Computed values

Zr2Si (I4/mcm), +1.6% biaxial strain in the (001) plane, other dimensions held | r2SCAN meta-GGA (remark: without LO-TO splitting) | ω_max(Γ): 321 cm^-1
ordered Ba0.5Ca0.5WO4 (I-4m2, #119) | r2SCAN meta-GGA (remark: without LO-TO splitting) | ω_max(Γ): 985 cm^-1
ordered Mg0.4Zn0.6Se0.8Te0.2 (R3m, #160), [1-100] axis strained uniaxially by -2.4% | r2SCAN meta-GGA (remark: without LO-TO splitting) | ω_max(Γ): 342 cm^-1
InLaSe2 (P2_1, #4) | AM05 (remark: without LO-TO splitting) | ω_max(Γ): 197 cm^-1
ordered Rb0.5K0.5LiTe (P4mm, #99) | GAM (remark: without LO-TO splitting) | ω_max(Γ): 293 cm^-1
ScInAl2N4 (P2/m) | MACE-MPA-0+D3(BJ) (machine-learned potential) (remark: without LO-TO splitting) | ω_max(Γ): 633 cm^-1
iron monoboride (Cmcm, #63) | r2SCAN meta-GGA (remark: without LO-TO splitting) | ω_max(Γ): 817 cm^-1
KAcSe2 (R-3m, #166), (0001) biaxial strain, ε∥ = -3%, ε⊥ = 0 | r2SCAN meta-GGA (remark: without LO-TO splitting) | ω_max(Γ): 158 cm^-1
Sc2S3 (C2/c) | r2SCAN meta-GGA (remark: without LO-TO splitting) | ω_max(Γ): 361 cm^-1
Cu2MgGeTeSe3 (Cm, #8) | DFT (PBEsol) (remark: without LO-TO splitting) | ω_max(Γ): 280 cm^-1
CsLaSTe (R3m) | r2SCAN meta-GGA (remark: without LO-TO splitting) | ω_max(Γ): 201 cm^-1
In4SnO8 (C2/m), -1.6% uniaxial strain along [001] | r2SCAN meta-GGA (remark: without LO-TO splitting) | ω_max(Γ): 722 cm^-1
In2CaS3O (Cm, #8) | r2SCAN meta-GGA (remark: without LO-TO splitting) | ω_max(Γ): 466 cm^-1
MoW2Nb3 (Amm2, #38) | DFT (PBEsol) (remark: without LO-TO splitting) | ω_max(Γ): 257 cm^-1
AgNa2F3 (Immm, #71) | DFT (PBEsol) (remark: without LO-TO splitting) | ω_max(Γ): 285 cm^-1
PMCA CZTS | r2SCAN meta-GGA (remark: without LO-TO splitting) | ω_max(Γ): 329 cm^-1; vs observed: Cu2ZnSnS4 (I-4): highest zone-centre phonon = 352 cm⁻¹ (single crystal, polarised Raman scattering)